Calculated properties

| crystal | space group | system | theory | remark | result | experiment |
|---|---|---|---|---|---|---|
| CsInWO4BrCl | C2/m | - | HSE06 | - | computed minimum vertical gap between the valence and conduction bands 4.86 eV; computed band gap in the presence of spin-orbit coupling 4.73 eV; D_calc 4.63 g/cm3; energy relative to the most stable decomposition products 0 meV atom⁻¹ | - |
| Co7Si6O12Cl14 | P-3 | - | r2SCAN+U+rVV10 | - | formation energy from the elements -1.97 eV per atom | - |
| MgTiTeO6 | P312 | - | r2SCAN+U | - | computed minimum vertical gap between the valence and conduction bands 3.07 eV | - |
| Po2Te | P-3m1 | - | PBEsol | - | phonon contribution to the resistivity at T = 300 K along the best-conducting axis, including spin-orbit effects 27.66 μΩ·cm; electrical resistivity anisotropy ratio (max/min) including spin-orbit coupling 1.02; Ziman electron-phonon resistivity at 77 K with SOC 6.44 μΩ·cm; phonon-limited TCR at 300 K with SOC 0.339 % per K; electron transport lifetime τtr at 300 K (Drude model, SOC included) 4.5 fs; plasma frequency (PBEsol+SOC) 6.21 eV | - |
| ottemannite Sn2S3 | Pnma | - | Boltzmann equation in r2SCAN+rVV10 | - | off-diagonal fraction κOD/κL at 300 K (BTE, r2SCAN) 7.92 %; average phonon linewidth-to-frequency ratio at 300 K from the Boltzmann transport equation with r2SCAN 2.37 %; direction-averaged lattice thermal conductivity κL at 300 K from dispersion-corrected r2SCAN 2.05 W/m-K | - |
| Cs2TlSb7 | P-1 | (01-1) surface | r2SCAN+rVV10 | - | γ_surf 0.17 J/m² | - |
| CsAlTiO4 | F-43m | - | DD-r2SCANH with spin-orbit coupling | - | DD-r²SCANH direct–fundamental gap difference Eg,dir − Eg 0.00 eV | - |
| Fe4B6O13 | I-42m | - | harmonic phonons (r2SCAN+U, with PBEsol+U's Born charges) | - | softest zone-centre optic mode frequency (r²SCAN+U, negative when imaginary) 118 cm⁻¹; ω_max(Γ) (r2SCAN+U, no LO-TO splitting) 1085 cm⁻¹; lowest vibrational frequency among modes that double the unit cell (r2SCAN with Hubbard U, negative for an unstable mode) 92 cm⁻¹; r2SCAN+U most negative phonon frequency (0 if no imaginary modes) 0 cm⁻¹; maximum phonon frequency ω_max calculated with r²SCAN+U 1167 cm⁻¹; mean phonon wavenumber at the r²SCAN+U level 581 cm⁻¹ | - |
| Li5AgTa2Te8 | I-4m2 | temperature: 300 | HSE06 | - | lattice thermal conductivity along the c axis at 300 K (BTE, HSE06) 1.17 W/m-K | - |
| V2Mo | P-3m1 | spin-orbit: if heavy | r2SCAN | - | logarithmic moment ω_log of the Eliashberg spectral function at the r2SCAN level, after any spin-orbit correction 23.3 meV; intrinsic London penetration depth from r²SCAN, with any correction for spin-orbit coupling 42 nm; ξ0 (clean limit, r2SCAN + any SOC correction) 117 nm; r2SCAN Fermi-surface spread of the superconducting gap Δk, including any spin-orbit correction 40 %; r2SCAN λ⟨ω²⟩ with spin-orbit correction where applied 392 meV² | - |
| orthorhombic GeS | - | - | HSE06 | - | computed minimum vertical gap between the valence and conduction bands 1.61 eV | smallest direct gap 1.6 eV (single crystal, room-temperature absorption) |
| TiBeB | P6_3/mmc | (10-11)-oriented surface | r2SCAN | - | γ_surf 2.91 J/m² | - |
| AgZn4Pd2AuO8 | Pmmm | (011)-oriented surface | r2SCAN | may be polar | γ_surf 1.07 J/m² | - |
| HgZn5Se3S3 | Pmm2 | - | r2SCAN | - | K0 67 GPa | - |
| KInS2 | R-3m | - | r2SCAN+rVV10 | - | net spin moment 0.00 μB/atom | - |
| Zn2PdAuO4 | P2/m | - | HSE06 | - | computed band gap 1.29 eV | - |
| ordered CdTe0.25S0.75 | P-4m2 | - | r2SCAN | - | volume per atom 27.6 A^3/atom | - |
| Cs4Pb3Sn | P-43n | - | HSE06 | - | computed band gap 1.24 eV | - |
| NaBaAsS3 | P-3 | - | r2SCAN+D3 | - | D_calc 3.54 g/cm3; energy relative to the most stable decomposition products 8 meV atom⁻¹ | - |
| chalcopyrite BeSiAs2 | I-42d | bands: hse06, direction: fastest, kelvin: 300, field: 100, length: 50 | ensemble Monte Carlo (on r2SCAN's valleys corrected by HSE06) | - | electron vd,max 1.12 10⁷ cm/s; applied field needed to bring electrons to 90% of their highest drift velocity 46 kV/cm; electron velocity roll-off from the peak field Ep to 2E_p 6 %; v_drift (electrons, F = 100 kV/cm) 1.12 10⁷ cm/s; electron ⟨E⟩ at 100 kV/cm 0.162 eV; electron v_avg from x = 0 to 50 nm under an applied field of 100 kV/cm 1.24 10⁷ cm/s | - |
| Sr4TaO6 | I4/mcm | - | r2SCAN | - | modulus of elasticity in shear 63 GPa; Young's modulus 157 GPa | - |
| GdMnFeO5 | Pbam | (110) surface | r2SCAN | - | γ_surf 1.45 J/m² | - |
| Sr3Pd2O5 | Immm | - | HSE06 | - | computed band gap 1.47 eV | - |
| KMgPO4 | P6_3 | (11-20)-oriented surface | PBEsol | - | γ_surf 0.74 J/m² | - |